rutile-phase TiO2 with 3 substitutional Sn on the Ti sublattice per 8-formula-unit supercell, stress-free C2 structure, single quasirandom configuration, undistorted rutile axes chosen so that a ≤ b
functional: GGA-PBEsol
remark: not checked against measurements; functionals give different space groups
lattice constant a: 4.673 Å
lattice constant b: 4.673 Å
lattice constant c: 3.042 Å
volume per formula unit: 33.21 Å³
largest deviation of a cell angle from 90°: 0.3 degrees

rutile polymorph of TiO2, (101) film strained 25% of the way to the lattice of WO2, space group P1, the ideal rutile cell's axes
functional: r2SCAN+rVV10
remark: not checked against measurements; its symmetry isn't settled
lattice constant a: 4.593 Å
lattice constant b: 4.660 Å
lattice constant c: 2.942 Å
volume per formula unit: 31.48 Å³
largest deviation of a cell angle from 90°: 0.9 degrees

wurtzite AlN with In on 16.7% of the cation sites, (0001) film at 0% biaxial strain, one quasi-random Al40In8N48 cell
functional: GGA-PBEsol
remark: not checked against measurements
lattice constant a: 3.179 Å
lattice constant c: 5.112 Å

perovskite-type SrTiO3 in which barium replaces 1 of the strontium atoms in 4 formula units, Pm phase, (001) thin film with +3% in-plane biaxial strain, axes apc ≤ bpc
functional: LDA
remark: not checked against measurements; for one orientation of the dopants
lattice constant a: 3.996 Å
lattice constant b: 3.996 Å
lattice constant c: 3.797 Å
volume per formula unit: 60.62 Å³
mean bond angle at the anions that join octahedra: 169.5 degrees

molybdenum monocarbide (P-6m2, hexagonal)
functional: r²SCAN
lattice constant a: 2.914 Å
lattice constant c: 2.819 Å
measured: a = 2.901, c = 2.786 Å (hexagonal, diffraction database reference)

IrGe4 (P3121)
functional: r²SCAN
lattice constant a: 6.233 Å
lattice constant c: 7.805 Å
measured: a = 6.209, c = 7.779 Å (single crystal, 300 K, X-ray diffraction)

zinc blende GaN with Sr on 8.33% of the cation sites and Sn on 8.33% of the cation sites, stress-free, one quasi-random Ga40Sr4Sn4N48 cell
functional: r2SCAN+rVV10
remark: not checked against measurements
lattice constant a: 4.608 Å

Ruddlesden-Popper-type Sr3Ti2O7 with 1 La and 1 Sc substituting for Sr and Ti, respectively, per 2 formula units, lowest arrangement found, stress-free, space group P1, the ideal Ruddlesden-Popper cell's axes a ≤ b
functional: r2SCAN+rVV10
remark: not checked against measurements
lattice constant a: 3.931 Å
lattice constant b: 3.938 Å
lattice constant c: 20.396 Å
volume per formula unit: 157.86 Å³
mean bond angle at the anions that join octahedra: 172.7 degrees
largest deviation of a cell angle from 90°: 0.2 degrees

rock salt Al0.75Sc0.25N with In on 4.17% of the cation sites, stress-free, one quasi-random Al34Sc12In2N48 cell
functional: r²SCAN
remark: not checked against measurements
lattice constant a: 4.206 Å

In-doped layered hexagonal GaN (33.3% of cation sites, layers held flat), in-plane cell vectors of the wurtzite phase's (0001) plane scaled by +1% biaxial strain, one special quasi-random Ga32In16N48 cell
functional: r²SCAN
remark: not checked against measurements
lattice constant a: 3.337 Å
lattice constant c: 5.206 Å

Sc-doped layered hexagonal GaN (8.33% of cation sites, layers held flat), in-plane cell vectors of the wurtzite phase's (0001) plane scaled by +3% biaxial strain, one special quasi-random Ga44Sc4N48 cell
functional: r²SCAN
remark: not checked against measurements
lattice constant a: 3.309 Å
lattice constant c: 4.771 Å

polar orthorhombic (Pca21) Hf0.5Zr0.5O2 with Ti on 6.25% of the cation sites, (001) film at 0% biaxial strain, one quasi-random Hf15Zr15Ti2O64 cell
functional: r²SCAN
remark: not checked against measurements
lattice constant a: 5.265 Å
lattice constant b: 5.031 Å
lattice constant c: 5.065 Å

Be-doped rocksalt Zn0.67Mg0.33O with 8.33% of the cation sites substituted, zero stress, one Zn28Mg16Be4O48 special quasirandom structure (SQS)
functional: LDA
remark: not checked against measurements
lattice constant a: 4.180 Å

zinc blende GaN with Be on 16.7% of the cation sites and Sn on 16.7% of the cation sites, stress-free, one quasi-random Ga32Be8Sn8N48 cell
functional: r²SCAN
remark: not checked against measurements
lattice constant a: 4.491 Å

BaAg5 (P6/mmm)
functional: GGA-PBEsol
lattice constant a: 5.7503 Å
lattice constant c: 4.5452 Å
measured: a = 5.803, c = 4.612 Å (diffraction)

polar Pca2₁ HfO2 containing Gd on 6.25% of cation sites together with compensating O-site vacancies on 1.56% of O sites, (111) growth plane, +1% biaxial strain, disorder represented by a single quasi-random Hf30Gd2O63 supercell
functional: GGA-PBEsol
remark: not checked against measurements
lattice constant a: 5.265 Å
lattice constant b: 5.058 Å
lattice constant c: 5.094 Å